Simulation summary

Task: estimate the LDA result for YHfPt4Zn2 (P-6m2).
Answer: volume per atom 17.0 Å3/atom

Q: What does r²SCAN+SOC give for the Zr-Ir-In compound ZrIrIn5 (P4/mmm)?
A: The volume per atom is 21.8 Å3/atom.

Q: What does MACE-MPA-0 (machine-learned potential) give for Ge7S5SeTe (R3m) (remark: doubtful: it relaxed to a cell whose proportions differ from the given one's by over 8%)?
A: The volume per atom is 22.5 Å3/atom.

Q: What does GGA-PBEsol give for ordered Sc0.5Al0.5N (P3m1) (-2.4% isotropic strain within the (0001) plane)?
A: The volume per atom is 12.0 Å3/atom.

In the lab, unstrained ZnO (P63mc) shows a volume of 11.90 Å³/atom (293 K, diffraction).
Q: What does PET-OMAD-S (machine-learned potential) give for wurtzite ZnO (P63mc) (-3% biaxial strain in the (10-10) plane)?
A: The volume per atom is 11.5 Å3/atom.

Q: What does r²SCAN50 give for bismuth chromium fluoride (BiCrF6) (R-3)?
A: The volume per atom is 15.7 Å3/atom.

Task: estimate the HSE03 result for FrPtF6 (R-3m) (-1% biaxial strain in the (0001) plane) (remark: doubtful: the cell isn't fully relaxed).
Answer: volume per atom 20.4 Å3/atom

Task: estimate the HSE result for Hf3ZrCN3 (Pm-3m).
Answer: volume per atom 11.7 Å3/atom

Task: estimate the r²SCAN result for RbBiIn2Cl6 (R3) (remark: doubtful: it relaxed to a cell whose proportions differ from the given one's by over 8%).
Answer: volume per atom 34.0 Å3/atom

Q: What does HSE give for SrPbSSe (P4/mmm)?
A: The volume per atom is 28.6 Å3/atom.

Experimentally, BeO (P63mc) has a volume of 6.90 Å³/atom (diffraction).
Task: estimate the HISS result for zinc-blende BeO.
Answer: volume per atom 6.7 Å3/atom

Task: estimate the PET-OMAD-S (machine-learned potential) result for the Sr-Ag-Ga compound SrAg3Ga2 (P6/mmm).
Answer: volume per atom 20.1 Å3/atom